Simulation summary

BeSiP₂ in P4̄m2, #115 (temperature: 300) was studied in r²SCAN, where its c-axis κ_lat at 300 K from first-principles Boltzmann transport (r²SCAN) equals 115.27 W/m-K.
GeAsTe in Pnna, #52 (temperature: 300) was studied in r2SCAN+rVV10, where its c-axis κ_lat at 300 K from first-principles Boltzmann transport (r²SCAN) equals 0.56 W/m-K.
Within r²SCAN, the hafnium tin oxide HfSnO₄ in Cmmm, #65 (temperature: 300, grain: 1000) is found to have a c-axis κ_lat at 300 K from first-principles Boltzmann transport (r²SCAN) of 46.34 W/m-K.
TlBa₂Sr₂V₃O₁₂ in I4₁/acd, #142 (temperature: 300) was studied in r²SCAN, where its c-axis κ_lat at 300 K from first-principles Boltzmann transport (r²SCAN) equals 0.94 W/m-K.
Within r2SCAN+rVV10, Ge₁₀Se₃ in Im3̄, #204 (temperature: 300) is found to have a c-axis κ_lat at 300 K from first-principles Boltzmann transport (r²SCAN) of 5.05 W/m-K.
Within r²SCAN, the magnesium cadmium zinc antimonide MgCd₂ZnSb₄ in Pc, #7 (temperature: 300) is found to have a c-axis κ_lat at 300 K from first-principles Boltzmann transport (r²SCAN) of 1.35 W/m-K.
Within r²SCAN, the gallium aluminum nitride GaAlN₂ in P3m1, #156 (temperature: 300) is found to have a c-axis κ_lat at 300 K from first-principles Boltzmann transport (r²SCAN) of 134.40 W/m-K.
Within r2SCAN+rVV10, ZnInNS in R3m, #160 (temperature: 300, grain: 20) is found to have a c-axis κ_lat at 300 K from first-principles Boltzmann transport (r²SCAN) of 18.46 W/m-K.
Within r²SCAN, KBaYWO₆ in F4̄3m, #216 (temperature: 300) is found to have a c-axis κ_lat at 300 K from first-principles Boltzmann transport (r²SCAN) of 3.65 W/m-K.
Within r²SCAN, MgSc2O4 in Fd-3m (temperature: 300) is found to have a c-axis κ_lat at 300 K from first-principles Boltzmann transport (r²SCAN) of 23.03 W/m-K.
stannite-type Cu₂ZnSiTe₄ (temperature: 300) was studied in r²SCAN, where its c-axis κ_lat at 300 K from first-principles Boltzmann transport (r²SCAN) equals 7.32 W/m-K.
Within r²SCAN, the aluminum antimonide AlSb in F4̄3m, #216 (temperature: 300) is found to have a c-axis κ_lat at 300 K from first-principles Boltzmann transport (r²SCAN) of 61.50 W/m-K and a relative increase in r²SCAN κ_lat at T = 300 K on removing phonon-isotope scattering of 5.7 %. Experimentally, it has a thermal conductivity of 0.57 W/(cm K) (300 K, lattice part).
CuAu-I ordered InGaAs₂ in P4̄m2, #115 (temperature: 300) was studied in r2SCAN+rVV10, where its c-axis κ_lat at 300 K from first-principles Boltzmann transport (r²SCAN) equals 18.62 W/m-K. As measured, In0.5Ga0.5As (alloy, F-43m) has a thermal conductivity of 0.05 W/(cm K) (polycrystal, lattice part, minimum of the alloy series).
Within r²SCAN, the hafnium oxide HfO₂ in Pbcn, #60 (temperature: 300) is found to have a c-axis κ_lat at 300 K from first-principles Boltzmann transport (r²SCAN) of 15.16 W/m-K and a κ_lat/α_linear (r2SCAN, 300 K) of 5.26 MW/m. Experiment gives HfO2 (phase not stated) a thermal conductivity of 1.73 W/(m K) (ceramic, density 9.0 g/cm3).
ZnGa2GeN4 in I-42m (temperature: 300, grain: 20) was studied in r²SCAN, where its c-axis κ_lat at 300 K from first-principles Boltzmann transport (r²SCAN) equals 91.90 W/m-K.
Within r2SCAN+rVV10, the potassium silver gallium arsenide K₂AgGaAs₂ in Ibam, #72 (temperature: 300) is found to have a c-axis κ_lat at 300 K from first-principles Boltzmann transport (r²SCAN) of 1.05 W/m-K.
Within r2SCAN+rVV10, PbBiTeI₃ in P4̄m2, #115 (temperature: 300) is found to have a c-axis κ_lat at 300 K from first-principles Boltzmann transport (r²SCAN) of 0.47 W/m-K.
BeAl₂GeN₄ in Pmn2₁, #31 (temperature: 300, grain: 20) was studied in r²SCAN, where its c-axis κ_lat at 300 K from first-principles Boltzmann transport (r²SCAN) equals 78.46 W/m-K.
the zinc indium tin nitride ZnIn₂SnN₄ in Pmn2₁, #31 (temperature: 300, grain: 20) was studied in r2SCAN+rVV10, where its c-axis κ_lat at 300 K from first-principles Boltzmann transport (r²SCAN) equals 49.23 W/m-K.
Within r²SCAN, the platinum titanium oxide Pt₂TiO₆ in P4₂/mnm, #136 (temperature: 300) is found to have a c-axis κ_lat at 300 K from first-principles Boltzmann transport (r²SCAN) of 32.79 W/m-K.
Within r²SCAN, pyrite-type RuS₂ (temperature: 300) is found to have a c-axis κ_lat at 300 K from first-principles Boltzmann transport (r²SCAN) of 29.22 W/m-K and a relative increase in r²SCAN κ_lat at T = 300 K on removing phonon-isotope scattering of 8.4 %. Experiment gives it a thermal conductivity of 20 W/(m K) (polycrystal, 300 K).
the magnesium selenide MgSe₂ in Pnnm, #58 (temperature: 300) was studied in r²SCAN, where its c-axis κ_lat at 300 K from first-principles Boltzmann transport (r²SCAN) equals 8.88 W/m-K.
Within r2SCAN+rVV10, Al2CO in I-42d (temperature: 300, grain: 20) is found to have a c-axis κ_lat at 300 K from first-principles Boltzmann transport (r²SCAN) of 51.00 W/m-K.
Within r2SCAN+rVV10, MgAl2SiAs4 in I-4 (temperature: 300) is found to have a c-axis κ_lat at 300 K from first-principles Boltzmann transport (r²SCAN) of 30.85 W/m-K.